Computed values

Compound; Space group; lab value; Functional; Volume [Å³/atom]
Rh4CuAl3; Im-3m; -; r²SCAN; 13
3R-AlCuO2; -; volume 10.04 Å³/atom (diffraction); HSE; 10
MoFeCl6; Cc; -; r2SCAN+U+rVV10; 24
TaLu3O4N2; P1; -; HSE; 14
NbMnSr2O6; I4/mmm; -; r²SCAN; 12
Zr3O; Cmc2_1; Zr3O (R-3c): volume 17.83 Å³/atom (diffraction); r²SCAN; 18
Ir4Cr3O14; P4_2/mnm; -; r2SCAN+U; 10
AgPd6Gd; P4/mmm; -; r²SCAN; 16
ThMnI6; R-3; -; r2SCAN+U; 42
In2Rh2CaNa; P2_1/m; -; r²SCAN; 21
inverse spinel Co2CuO4; Imma; -; r²SCAN; 10
YLiSi; P-62m; -; GGA-PBE; 20